First-principles data

[DFT (PBEsol)] rutile SnO2 (P42/mnm): volume = 12.2 A^3/atom [experimental value: volume = 11.91 Å³/atom (diffraction)]